Simulation summary

monoclinic SbNTeO7 in C2 was studied in DFT (r2SCAN), where its volume equals 14.5 Å³ per atom.

Within hybrid DFT (HSE06), tetragonal CdGa2SiAs4 in I-42m is found to have a volume of 23.5 Å³ per atom.

CaSn2 in P63mc was studied in DFT (r2SCAN), where its volume equals 30.9 Å³ per atom.

Within DFT (r2SCAN), cubic Au3NbTe4 (gold niobium telluride) in P-43m is found to have a volume of 31.0 Å³ per atom.

triclinic CsSiPTe in P-1 was studied in r2SCAN+rVV10, where its volume equals 34.5 Å³ per atom.

Within r2SCAN+rVV10, RbCN in Pmmn is found to have a volume of 25.5 Å³ per atom.

rhombohedral KTlSb2Te4 in R-3m was studied in r2SCAN+rVV10, where its volume equals 34.2 Å³ per atom.

Within DFT (r2SCAN), tetragonal MgIn2Te4 (magnesium indium telluride) in I-4 is found to have a volume of 36.2 Å³ per atom.

Within DFT (r2SCAN), MgWO4 in P-1 is found to have a volume of 12.7 Å³ per atom. In the lab, MgWO4 (P2/c) shows a volume of 11.00 Å³/atom (diffraction).

Within PBE0, trigonal BaGaO(BO3) in P3 is found to have a volume of 14.6 Å³ per atom.

tetragonal ScAu2 intermetallic in I4/mmm was studied in DFT (r2SCAN), where its volume equals 18.3 Å³ per atom.

rhombohedral AgCN in R3m was studied in DFT (r2SCAN), where its volume equals 18.2 Å³ per atom.